Calculated properties

When ZrSiC2 (P3m1) is calculated with DFT (PBEsol) (remark: doubtful), the static k value is 22.

When AgAuTi4 (Cmmm) is calculated with SevenNet-0 (machine-learned potential), the V/N is 17 A^3/atom.

When Sc4Se3S (Pm-3m) is calculated with DFT-LDA, the formation energy per atom is -1.9 eV/atom.

We ran HSE06 hybrid DFT on SrMgAg2In2 (P-3m1) (+1.5% shear strain between [1-100] and [0001]) and found that its theoretical electronic band gap is 0.0 eV.

We ran HSE06 hybrid DFT on PbGe2Si2 (R3m) and found that its formation energy per atom is 0.2 eV/atom.

When Cu2PbO2 (I4_1/amd) is calculated with r2SCAN meta-GGA, the ω_max(Γ) of the simulation cell is 605.5 cm^-1.

When CaTl2GeS4 (I-42m) is calculated with SCAN+rVV10, the V/N is 25 A^3/atom.

When Ta6W4CuRh (I4/mmm) is calculated with r²SCAN+D3(BJ)-ATM, the formation energy per atom is -0.1 eV/atom.

When CrSiTe3 (R-3) (uniaxial strain ε = +2.4% along [1-100]) is calculated with MS1, the magnetic moment is 0.6 μ_B/atom. When unstrained CrSiTe3 (R-3) is measured, the saturation moment per atom is 0.56 μB (single crystal, 2 K, vibrating sample magnetometry).

When LiZrSe2 (P-3m1) (-0.75% uniaxial strain along [0001]) is calculated with HSEsol, the average DOS within approximately ±0.2 eV of the Fermi level is 0.342 states/eV per atom, the average electron speed at the Fermi level is 6.117 10⁵ m/s, the elastic strain energy is 0.280 meV/atom and the uniaxial stress (tension positive) is -0.683 GPa.

We ran PET-OMAD-S (machine-learned potential) on Ti2Hf2CN3 (Pmmm) and found that its formation energy per atom is -1.7 eV/atom.

We ran DFT (PBEsol) on Ta2CdC (P63/mmc) and found that its average DOS within approximately ±0.2 eV of the Fermi level is 0.319 states/eV per atom, its arithmetic mean of the Voigt and Reuss shear moduli is 100.3 GPa, its E_Hill is 254.4 GPa, its elastic constant C11 is 332.0 GPa, its elastic constant C12 is 130.8 GPa and its elastic constant C13 is 113.1 GPa.

When B2NP (P-4m2) is calculated with r²SCAN+D3(BJ) (remark: without LO-TO splitting), the highest Γ-point phonon frequency is 996 cm^-1.

When PtRhFeV (Pmmm) (uniaxial strain ε = +0.5% along [001]) is calculated with DFT (PBEsol) (remark: doubtful), the magnetic moment is 0.4 μ_B/atom.

We ran WC on YLiTe2 (I4_1/amd) and found that its V/N is 28 A^3/atom.

When CoNi2Pt3Cu6 (C2/m) is calculated with DFT (PBEsol), the theoretical electronic band gap is 0.0 eV.

When Sn4AuPd (P4/mmm) is calculated with OFR2, the formation energy per atom is -0.2 eV/atom.

When ordered MgSe0.2Te0.8 (I-4m2) (under biaxial strain of -2% in the (001) plane) is calculated with r2SCAN meta-GGA, the lattice parameter along the a axis is 4.420 Å, the lattice parameter c is 32.46 Å, the density is 3.723 g/cm³, the mean distance to the closest neighbouring atom is 2.727 Å, the smallest first-neighbour distance of tellurium is 2.772 Å and the maximum first-shell bond length around tellurium is 2.778 Å.

We ran DFT (PBEsol) on La2S3 (R-3) and found that its V/N is 30 A^3/atom. In the lab, La2S3 (Pnma) shows a volume of 25.78 Å³/atom (diffraction).

We ran DFT (PBEsol) on ScIrGa5 (P4/mmm) and found that its elastic constant C33 is 173.3 GPa, its elastic constant C44 is 43.58 GPa, its νH is 0.330, its polycrystalline P-wave velocity is 4.411 km/s, its polycrystalline transverse sound velocity is 2.223 km/s and its Debye temperature derived from elastic moduli is 289.9 K.

We ran HSE06 hybrid DFT on CuPdMgSi (F-43m) and found that its average DOS within approximately ±0.2 eV of the Fermi level is 0.212 states/eV per atom and its average electron speed at the Fermi level is 11.97 10⁵ m/s.

We ran DFT-LDA on Fe4Mo (Fmmm) and found that its average DOS within approximately ±0.4 eV of the Fermi level is 0.948 states/eV per atom, its spin polarisation near the Fermi level is 9.91 % and its highest spin magnetic moment among all atomic sites is 2.387 μB.

We ran HSE06 hybrid DFT on LaPdSi (P-6m2) (-2.4% uniaxial strain along [1-100]) (remark: without LO-TO splitting) and found that its highest Γ-point phonon frequency is 311 cm^-1.

When V2TaN3 (R32) is calculated with PET-OMat-S (machine-learned potential), the V/N is 9 A^3/atom.

We ran OFR2 on Zr3O2S (P6_3/mmc) (remark: doubtful: it includes the strain energy of another functional's geometry) and found that its formation energy per atom is -2.1 eV/atom.

We ran rVV10 on HfTiO6 (Pm) and found that its wavenumber of the lowest-lying optical phonon at the Brillouin zone centre (negative if imaginary) is 131.3 cm^-1.

We ran PET-MAD-S 1.6 (machine-learned potential) on In3Pd2Cu (P4/mmm) and found that its elastic constant C44 is 45.29 GPa and its νH is 0.393.

When MgIn2SnAs4 (I-42m) (at 2 GPa) is calculated with DFT (PBEsol), the wavenumber of the lowest-lying optical phonon at the Brillouin zone centre (negative if imaginary) is 46.97 cm^-1.

We ran MACE-MPA-0+D3(BJ) (machine-learned potential) on ordered Cs0.5Rb0.5K0.25Na0.75S (Fmm2) and found that its formation energy per atom is -1.2 eV/atom.

When VZr2B4 (Immm) (at the lattice parameters of Ta2VB4) is calculated with PET-OMAD-S (machine-learned potential), the wavenumber of the lowest-lying optical phonon at the Brillouin zone centre (negative if imaginary) is 202.6 cm^-1.

When ordered Mg0.25Zn0.25Cd0.5S0.75Se0.25 (Cm) is calculated with BEEF-vdW, the V/N is 25 A^3/atom.

When Al3AuCa3Si2 (P-62m) is calculated with r2SCAN meta-GGA, the formation energy per atom is -0.6 eV/atom.